First-principles data

| Formula | Symmetry | Case | Functional | Remark | Result | experimental value |
|---|---|---|---|---|---|---|
| CsGaS₂-mC16 | - | - | the study of doping limits (r2SCAN, against HSE06's band edges) | - | p-type pinning level E_pin − E_VBM 0.05 eV | - |
| MoGaAl | P3₂12, trigonal | - | r2SCAN+rVV10 | - | bulk modulus 161 GPa | - |
| Ba₂₄Ir(BO₃)₈P₇ | P3m1, trigonal | (11-20) slab | DFT (r2SCAN) | perhaps lowered by a distortion | E_surf 1.00 J/m2 | - |
| YNi₄Ru | Cmmm, orthorhombic | (201) slab | DFT (r2SCAN) | - | E_surf 2.04 J/m2 | - |
| pyrite-type PtO₂ | - | - | DFT (r2SCAN) | - | modulus of elasticity in shear 148 GPa; Young's modulus 378 GPa | - |
| CuSb | P63/mmc | (10-10) surface | DFT (r2SCAN) | - | electron work function 4.47 eV | - |
| Ba2CeN2 | R-3m | - | r2SCAN+rVV10 | - | crystallographic density Dx 5.84 g/cm³; energy relative to the most stable decomposition products 36 meV per atom; cohesive energy 4.72 eV atom⁻¹; density of states at the Fermi energy 0.81 per eV per atom | - |
| V6Ni16Si7 | Fm-3m | double counting: fixed, kelvin: 600 | r2SCAN+DMFT at 600 K with a fixed double counting | - | smaller of the magnetic-ion shares of the valence and conduction band edge states in DMFT, taken as 0 when no gap exists or a wide band sets it 0.00 % | - |
| Li₃Ga₄AsTe₆ | R3, rhombohedral | - | DFT (r2SCAN) | - | modulus of elasticity in shear 18 GPa; Young's modulus 47 GPa | - |
| Sc₅Te₇ | P2₁/m, monoclinic | - | r2SCAN+rVV10 | - | weighted surface energy of the Wulff shape 0.42 J/m2; Wulff area fraction of the main facet family 44 %; flatness of the minimum-surface-energy crystal shape 2.01; degree of elongation of the equilibrium particle shape 1.03; Wulff shape sphericity Ψ 0.79; energy of formation of a 5 nm nanocrystal -1.293 eV atom⁻¹ | - |
| ThSc3Zr6Pt7Au3Pb7Sn3 | R3m | - | r2SCAN+rVV10 | - | cohesive energy 5.59 eV atom⁻¹ | - |
| Lu₂CuAl₃ | R-3m, rhombohedral | (10-17) slab | DFT (r2SCAN) | - | E_surf 1.62 J/m2 | - |
| YPd₂ | Fd-3m, cubic | (210) slab | DFT (r2SCAN) | - | E_surf 1.40 J/m2 | - |
| TaNi₄IrAuTe₂ | C2/m, monoclinic | - | DFT (r2SCAN) | - | crystallographic density Dx 11.80 g/cm³; energy relative to the most stable decomposition products 65 meV per atom; cohesive energy 4.87 eV atom⁻¹; density of states at the Fermi energy 0.36 per eV per atom | - |
| Nd₆IrTe₅ | C2/m, monoclinic | - | r2SCAN+rVV10 | - | crystallographic density Dx 7.44 g/cm³; energy relative to the most stable decomposition products -57 meV per atom; density of states at the Fermi energy 0.49 per eV per atom | - |
| SrZrSb | I4/mmm, tetragonal | - | r2SCAN+rVV10 | - | modulus of elasticity in shear 31 GPa; Young's modulus 77 GPa | - |
| Sc3WRe5 | R-3m | (10-11) surface | DFT (PBEsol) | - | electron work function 3.51 eV | - |
| Rb₃Nb₈O₁₂ | P4mm, tetragonal | - | DFT (r2SCAN) | - | volume per atom 15.2 A^3/atom | - |
| In₂O₃ | C2/m, monoclinic | - | DFT (r2SCAN) | - | volume per atom 13.2 A^3/atom | In2O3 (R-3c): volume 12.61 Å³/atom (diffraction) |
| CsLiSnS3 | P-1 | - | r2SCAN+rVV10 | - | volume per atom 30.5 A^3/atom | - |
| CsAgHg₂Si₂Te₆ | P-1, triclinic | - | r2SCAN+rVV10 | - | net spin moment 0.00 Bohr magnetons per atom | - |
| Ni7Ge3 | C2/m | - | DFT (r2SCAN) | - | crystallographic density Dx 9.10 g/cm³; energy relative to the most stable decomposition products 38 meV per atom; cohesive energy 4.64 eV atom⁻¹; density of states at the Fermi energy 0.38 per eV per atom | - |
| ZnGaON | R3m | - | hybrid DFT (HSE06) | - | calculated lowest direct bandgap 2.52 eV; calculated E_gap with SO coupling 2.51 eV | - |
| KBa₁₄LaSc₁₆O₄₀ | Pm, monoclinic | - | DFT (r2SCAN) | - | calculated bandgap energy 3.14 eV | - |